Simulation summary

## UO2 in Fm-3m
r²SCAN results
calculated least direct gap: 0.46 eV
measured: band gap = 2.3 eV

## Zn3Al2Te6 in R3
r²SCAN results
energy of formation: -0.56 eV per atom

## PdAs2 in C2/c, (100) surface
r²SCAN results
work function: 4.96 eV

## MnIr2Ga4 in R-3m, (0001) surface
r²SCAN results
work function: 4.39 eV

## Al11O15N in P1, (110)-oriented surface
r²SCAN results
remark: may be polar
surface energy: 1.86 J/m²

## CaMnTi8(PO4)12 in R-3
r²SCAN+U results
energy of formation: -2.85 eV per atom

## Li2BeI4 in I-42m
AFQMC on cohesion (with the RPA's size correction) results
cohesive energy by AFQMC: 2.888 eV per atom
share of the cohesive energy that comes from correlation: 31 %

## Mg6VO8 in Fm-3m, (100) surface
r²SCAN results
surface energy: 1.04 J/m²

## Y2VO5 in Pnma
HSE results
net moment: 0.00 μB per atom

## Hf3AlC in Cmcm
the RPA on the bulk modulus (on r²SCAN's orbitals) results
bulk modulus by the RPA: 152 GPa

## PbHg2O4 in C2/m
HSE results
calculated band gap: 0.93 eV

## RbBiO2 in C2/c
HSE results
calculated band gap: 3.05 eV

## Ba5Pt2O9 in P321
HSE results
calculated least direct gap: 3.79 eV
density: 7.62 g/cm³
energy above competing phases: -8 meV/atom

## La2CuAu2 in C2/m, (11-3)-oriented surface
r²SCAN results
surface energy: 0.87 J/m²

## K2ZrGe2O7 in C2/c, (111)-oriented surface
r²SCAN results
surface energy: 0.94 J/m²

## RbAlSiO4 in Pna21
PBE0 results
calculated least direct gap: 6.92 eV
calculated band gap with spin-orbit coupling: 6.92 eV
density: 3.12 g/cm³
energy above competing phases: -48 meV/atom
measured: density = 3.14 g/cm³

## ZrFe6Ga6 in Immm, (101)-oriented surface
r²SCAN results
surface energy: 1.79 J/m²

## rock-salt barium oxide
r²SCAN results
density: 5.97 g/cm³
energy above competing phases: -514 meV/atom
cohesive energy: 5.19 eV/atom
measured: density = 6.001 g/cm³ (rock salt, 296 K, X-ray density), cohesive energy = 5.04 eV per atom (with the zero-point motion left in, extrapolated to 0 K, from enthalpies of formation and atomisation)

## Na3BS3 (sodium orthothioborate) in C2/c
the RPA on formation and cohesion (on r²SCAN's orbitals) results
formation energy by the RPA: -1.18 eV per atom
cohesive energy by the RPA: 3.58 eV per atom

## TiBe in Pm-3m, (221) surface
r²SCAN results
surface energy: 2.78 J/m²

## Tm2NiSn6 in Cmmm, (151)-oriented surface, treated as non-magnetic
r²SCAN+rVV10 results
surface energy: 1.09 J/m²

## Sr4Sb2O in I4/mmm
r²SCAN+rVV10 results
density: 4.35 g/cm³
energy above competing phases: 303 meV/atom
cohesive energy: 3.86 eV/atom

## C14 WFe2
r²SCAN results
shear modulus: 120 GPa
Young's modulus: 306 GPa

## BaLaF5 in P21/m
r²SCAN+rVV10 results
shear modulus: 30 GPa
Young's modulus: 79 GPa

## antiperovskite K3OBr, compare: mixture
RPBE results
volume in RPBE: 31.67 Å³ per atom
formation energy in RPBE: -1.260 eV per atom

## YMoO3 in Pnma
r²SCAN results
shear modulus: 72 GPa
Young's modulus: 191 GPa

## Sc3Au5 in P4/mmm, (110) surface
r²SCAN results
work function: 4.13 eV

## Te4O9 in R-3
r²SCAN+rVV10 results
volume: 14.0 Å³ per atom
measured: volume = 13.97 Å³/atom (diffraction)

## SrCaP2 in P-62m
r²SCAN+rVV10 results
bulk modulus: 54 GPa

## ScTiO in P4/nmm
the RPA on formation and cohesion (on r²SCAN's orbitals) results
cohesive energy by the RPA: 5.70 eV per atom

## CoGeAs in P21/c
r²SCAN results
remark: the magnetic order is undecided
largest atomic moment: 0.48 μB
magnetisation: 0.00 T
size of the spin polarisation at Fermi level: 0.00 %
lead of parallel spins over the best other order: 0.0 meV per magnetic atom

## MgPt7 in Fm-3m
the RPA on formation and cohesion (on r²SCAN's orbitals) results
cohesive energy by the RPA: 5.39 eV per atom
formation energy by the RPA: -0.34 eV per atom
measured: formation enthalpy = -211.2 kJ/mol (powder, 298 K, solution calorimetry in liquid tin)